First-principles data

Calculations on Ce2Ni2Sn in Immm, orthorhombic with r²SCAN yield a cerium site moment of 0.94 Bohr magnetons and a nickel site moment of -0.16 Bohr magnetons. Calculations on Zr3AuZn3 in Imm2 with r²SCAN yield a gold site moment of 0.03 Bohr magnetons. Calculations on Ni2MnIn in Fm-3m with r²SCAN yield a nickel site moment of 0.52 Bohr magnetons and a manganese site moment of 3.85 Bohr magnetons. Measurements on it find an ordered moment of 0.34 μB (for Ni, 15 K, XMCD) and an ordered moment of 3.7 μB (for Mn, 15 K, XMCD). Calculations on CuRu3O12 in R3c with r²SCAN+U yield a copper site moment of -0.12 Bohr magnetons and a ruthenium site moment of 0.15 Bohr magnetons.